Al1 B1 P2 (#12) was studied in PBEsol, where its ΔEf equals -0.2 eV/atom. Within PBEsol, Ag1 Cr1 S2(112̄0) surface (#160) (5.2 Å film) is found to have a WF of 5.0 eV. Br1 Cl5 Cs1 Rb1 Sn1 (#44) was studied in TPSS, where its computed electronic band gap equals 2.5 eV. half-Heusler LiZnN(110) surface (5.2 Å film) was studied in PBEsol, where its computed Eg^dir equals 0.719 eV. In experiments on bulk LiZnN (F-43m), the band gap is 1.91 eV (at an unstated temperature). Within PW91, the (010) surface of Ge2SiN4 (P21/m) (7.6 Å film) is found to have an ionization potential (IP) of 6.0 eV. Within PET-OMat-S (machine-learned potential), neutral V_Si (site 3 of 4) in Ge1 Si1 (#156) (32-atom cell, Ge-rich) is found to have a formation energy of 2.6 eV. Within PBEsol, Cd3 S2 Te2 Zn1 (#35) is found to have a ρ_calc of 5.431 g/cm3, a mean NN distance of 2.506 Å, an a of 8.507 Å, a unit cell dimension b of 8.626 Å, a c of 6.016 Å and a mean nearest-neighbour (NN) distance of sulfur for a coordination number of 4 of 2.517 Å. Within PBEsol, Mn substituting for Fe in marcasite-type FeSe2 (Pnnm) (1 in 8) is found to have an a of 4.757 Å, a unit cell dimension b of 5.713 Å, a c of 3.535 Å, an average distance from the dopant site to its 6 nearest neighbors of 2.358 Å and an atomic volume change ΔΩ/Ω0 of 0.557 %.